Q: What does hybrid DFT (HSE06) give for monoclinic PdAcDyTe3 [P2_1/m] (remark: 4f levels left out)?
A: The calculated least direct gap is 0.35 eV.

Task: estimate the hybrid DFT (HSE06) result for orthorhombic GaBa3S4Br [Pnma].
Answer: calculated least direct gap 4.07 eV and calculated band gap with spin-orbit coupling 4.05 eV

Task: estimate the hybrid DFT (HSE06) result for orthorhombic PbCa2SrS4 [Imma].
Answer: calculated least direct gap 3.28 eV, calculated band gap with spin-orbit coupling 2.89 eV and calculated least direct gap with spin-orbit coupling 2.89 eV

Task: estimate the hybrid DFT (HSE06) result for triclinic C12H11ClN4O [P-1].
Answer: calculated least direct gap 3.93 eV and calculated band gap with spin-orbit coupling 3.84 eV

Q: What does hybrid DFT (HSE06) give for monoclinic GdRb3I4Br2 [C2]?
A: The calculated least direct gap is 4.55 eV and the calculated band gap with spin-orbit coupling is 4.12 eV.

Q: What does hybrid DFT (HSE06) give for tetragonal NbTiCoO6 [P4_2nm]?
A: The calculated least direct gap is 2.64 eV and the calculated band gap with spin-orbit coupling is 2.64 eV.

Q: What does hybrid DFT (HSE06) give for monoclinic Ba2Si3O8 (dibarium trisilicate) [P2_1]?
A: The calculated least direct gap is 6.28 eV and the calculated band gap with spin-orbit coupling is 6.28 eV.

Q: What does GW (G0W0@r2SCAN) give for monoclinic Li2O2 (dilithium peroxide) [C2/m]?
A: The calculated least direct gap is 6.91 eV, the quasiparticle weight at valence top is 0.78 and the quasiparticle weight at conduction bottom is 0.81.
In experiments on Li2O2 (P63/mmc), the optical gap is 3.0 eV (powder, 295 K, UV/Vis diffuse reflectance).

Q: What does r2SCAN+U give for LTT NiPr2O4 (remark: 4f levels left out)?
A: The calculated least direct gap is 2.94 eV.

Q: What does hybrid DFT (HSE06) give for orthorhombic MnCeCsO3 [Cmcm]?
A: The calculated least direct gap is 2.42 eV.

Task: estimate the hybrid DFT (HSE06) result for trigonal IrBaTeO6 [P312].
Answer: calculated least direct gap 1.80 eV

Task: estimate the hybrid DFT (HSE06) result for trigonal YbAs2O6 [P-31m].
Answer: calculated least direct gap 0.42 eV

Task: estimate the hybrid DFT (HSE06) result for orthorhombic BaTlBr3 [Cmcm].
Answer: calculated least direct gap 4.66 eV, calculated band gap with spin-orbit coupling 4.18 eV and calculated least direct gap with spin-orbit coupling 4.42 eV

Q: What does hybrid DFT (HSE06) give for tetragonal Ni4Ti2ZrSb4 [I-42m]?
A: The calculated least direct gap is 1.39 eV, the calculated band gap with spin-orbit coupling is 0.91 eV and the calculated least direct gap with spin-orbit coupling is 1.35 eV.

Task: estimate the r2SCAN+rVV10 result for Cs3YBi2S6 [C2/m].
Answer: calculated least direct gap 2.31 eV and calculated band gap with spin-orbit coupling 1.77 eV

Q: What does hybrid DFT (HSE06) give for tetragonal MgCaSi2P4 [I-4]?
A: The calculated least direct gap is 2.01 eV and the calculated band gap with spin-orbit coupling is 1.94 eV.